First-principles data

* barium orthovanadate (space group No. 166), Rb_Ba center (6-fold site), 1 out of 6: r2SCAN lattice parameter a 5.815 Å, c-axis length 21.47 Å, mean dopant–neighbour distance over the 6 closest atoms 2.877 Å, per-atom volume change ΔV/V0 1.466 %
* Cd8SeTe7 (space group P3m1), P substituting for Te (site 1 of 7), 1 in 21: r2SCAN lattice parameter a 4.569 Å, c-axis length 30.02 Å, mean dopant–neighbour distance over the 4 closest atoms 2.516 Å, per-atom volume change ΔV/V0 -1.496 %
* strontium metasilicate (space group No. 33), Sb_Si center, 1 out of 8: HSE06 lattice parameter a 6.564 Å, lattice parameter b 11.35 Å, c-axis length 4.689 Å, mean dopant–neighbour distance over the 4 closest atoms 1.957 Å, per-atom volume change ΔV/V0 1.757 %
* Sr2GeAsSb (space group No. 2), Ga_Ge center, 1 out of 6: PBEsol lattice parameter a 4.496 Å, lattice parameter b 7.285 Å, c-axis length 9.716 Å, average distance from the dopant site to its nearest neighbor 2.345 Å, per-atom volume change ΔV/V0 -0.012 %
* zircon scandium vanadate, In_Sc center, 1 out of 8: HSE06 lattice parameter a 6.779 Å, c-axis length 6.122 Å, mean dopant–neighbour distance over the 8 closest atoms 2.299 Å, per-atom volume change ΔV/V0 0.520 %
* MnCoO4 (space group Imma), Cr substituting for Mn, 1 in 4: r2SCAN lattice parameter a 5.587 Å, lattice parameter b 5.707 Å, c-axis length 7.908 Å, mean dopant–neighbour distance over the 6 closest atoms 1.912 Å, per-atom volume change ΔV/V0 0.542 %
* hexagonal tungsten disilicide, As_Si center, x_As = 16.7%: r2SCAN lattice parameter a 4.618 Å, c-axis length 6.737 Å, mean dopant–neighbour distance over the 10 closest atoms 2.661 Å, per-atom volume change ΔV/V0 3.637 %
* Na3VTe4 (space group No. 160): HSE06 lattice parameter a 11.21 Å, c-axis length 6.828 Å, density ρ 4.229 g/cm3, avg. NN distance rNN 2.773 Å, mean bond length at the V site for 4-fold coordination 2.496 Å
* cubic BaZrO3 (space group Pm-3m): PBEsol lattice parameter a 4.181 Å; vs measured: a = 4.199 Å (cubic perovskite)
* Pd2Cu (space group No. 139): r2SCAN lattice parameter a 2.731 Å, c-axis length 11.12 Å, density ρ 11.07 g/cm3, avg. NN distance rNN 2.618 Å, shortest interatomic contact 2.618 Å
* La12In3Ga (space group No. 123), Hf_La center (site 3 of 5), 1 out of 24: r2SCAN lattice parameter a 4.987 Å, c-axis length 20.24 Å, mean dopant–neighbour distance over the 12 closest atoms 3.436 Å, per-atom volume change ΔV/V0 -1.684 %
* CuSn2SeS3 (space group No. 166): r2SCAN lattice parameter a 7.588 Å, c-axis length 18.62 Å
* hexagonal Sb2Te, Ga_Sb center (site 2 of 3), 1 out of 24: r²SCAN+D3(BJ) lattice parameter a 4.274 Å, c-axis length 17.70 Å, mean dopant–neighbour distance over the 6 closest atoms 2.997 Å, per-atom volume change ΔV/V0 -1.621 %
* Y3InO (space group No. 194): r2SCAN lattice parameter a 6.804 Å, c-axis length 5.564 Å
* Hf2PSe2 (space group No. 166), Zr_Hf center, 1 out of 14: r²SCAN+D3(BJ) lattice parameter a 3.697 Å, c-axis length 27.60 Å, mean dopant–neighbour distance over the 6 closest atoms 2.659 Å, per-atom volume change ΔV/V0 0.151 %
* R-phase bismuth ferrite, As_Fe center, 1 out of 8: r2SCAN lattice parameter a 5.599 Å, c-axis length 14.23 Å, mean dopant–neighbour distance over the 6 closest atoms 2.179 Å, per-atom volume change ΔV/V0 3.410 %
* ScTeS2 (space group No. 11): r²SCAN+D3(BJ) lattice parameter a 3.847 Å, lattice parameter b 3.747 Å, c-axis length 11.81 Å, density ρ 4.678 g/cm3, avg. NN distance rNN 2.650 Å, mean bond length at the Te site for 5-fold coordination 2.783 Å
* orthorhombic lanthanum titanium trioxide, Zr_Ti center, 1 out of 8: r2SCAN lattice parameter a 5.649 Å, lattice parameter b 7.942 Å, c-axis length 5.590 Å, mean dopant–neighbour distance over the 6 closest atoms 2.082 Å, per-atom volume change ΔV/V0 2.103 %
* Sn6SiO8 (space group No. 216), Ge_Sn center, x_Ge = 4.17%: HSE06 (remark: doubtful: the cells may differ in a second way, such as a distortion that only some of them made, so their differences needn't come from the stated change) lattice parameter a 10.43 Å, per-atom volume change ΔV/V0 1.550 %
* SnTi3O7 (space group No. 11): HSE06 lattice parameter a 6.551 Å, lattice parameter b 3.769 Å, c-axis length 10.73 Å
* CoVS3 (space group No. 11): r2SCAN lattice parameter a 5.954 Å, lattice parameter b 3.282 Å, c-axis length 8.031 Å, density ρ 4.527 g/cm3, avg. NN distance rNN 2.255 Å, conventional-cell β 105.6 degrees
* niobium arsenide (space group No. 109), Li_As center, 1 out of 18: r2SCAN lattice parameter a 3.461 Å, c-axis length 11.76 Å, mean dopant–neighbour distance over the 6 closest atoms 2.707 Å, per-atom volume change ΔV/V0 0.083 %
* rhombohedral barium titanate (space group No. 160): HSE06 lattice parameter a 5.664 Å, c-axis length 6.984 Å, density ρ 5.987 g/cm3, avg. NN distance rNN 2.037 Å, mean bond length at the Ba site for 12-fold coordination 2.841 Å; vs measured: a = 5.654, c = 6.954 Å (diffraction); BaTiO3 (tetragonal, P4mm): density = 6.02 g/cm³ (calculated from crystal structure)
* TiNi3Ge2 (space group P63/mmc), Mn substituting for Ti, 1 in 6: r2SCAN lattice parameter a 4.007 Å, c-axis length 10.83 Å, mean dopant–neighbour distance over the 14 closest atoms 2.738 Å, per-atom volume change ΔV/V0 -0.071 %